Simulation summary

[HSE06] AgIn2AsTe2 in I-4m2: theoretical minimum direct band gap = 0.52 eV, theoretical fundamental gap including spin–orbit effects = 0.32 eV
[r2SCAN] BeAl2O4 (01-12) surface in R-3: surface energy γ = 1.67 J m-2
[r2SCAN] La2TiNbO3N3 (10-1) surface in Pm: surface energy γ = 1.36 J m-2
[r2SCAN+rVV10] Cu2ZnGaTe4 in I-42m: bulk modulus B0 = 58 GPa
[HSEsol] wurtzite CdSe in P63mc: formation energy from the elements = -0.73 eV/atom; vs observed: formation enthalpy = -144 kJ/mol (at 298 K, from vapour pressures and emf measurements)
[r2SCAN+U] LaFeF6 in R-3: V/N = 11.9 Å³ per atom
[r2SCAN] CuSe in P4/nmm: V/N = 19.6 Å³ per atom; vs observed: CuSe (P63/mmc): volume = 19.31 Å³/atom (diffraction)
[r2SCAN+rVV10] Ti4Ge2N7 in P-3m1: magnetization M = 0.00 Bohr magnetons per atom
[r2SCAN] Ta3NbS8 in Imm2: photon-energy span of the optically clear window above the lowest-lying plasmon mode = 0.00 eV, width of the photon-energy interval showing hyperbolic behaviour = 0.32 eV, C* = 10, lightness L* = 56, a* = 2, b* value = -9
[r2SCAN] tetragonal PbTiO3 in P4mm, (210) surface: surface energy γ = 0.87 J m-2
[r2SCAN] LaS in P6_3/mmc: formation energy from the elements = -2.24 eV/atom; vs observed: LaS (Fm-3m): formation enthalpy = -455 kJ/mol, or -2.36 eV/atom (298 K, thermochemical tables)
[r2SCAN] Ba3AgBi4O12 in I4/mmm: bulk modulus B0 = 120 GPa
[r2SCAN] aragonite-type LaBO3 (101) surface: surface energy γ = 0.82 J m-2
[r2SCAN] LiNbB4 in P6/mmm: V/N = 9.3 Å³ per atom
[r2SCAN] BaCr5S8 in C2/m: calculated density = 4.20 g/cm3, decomposition energy (negative if stable) = 23 meV atom⁻¹, cohesive energy (E_coh) = 4.31 eV/atom, DOS at EF = 0.55 per eV per atom
[r2SCAN] Sc3Ti3Fe5Cu3Sn4Sb2 in P3m1: V/N = 17.2 Å³ per atom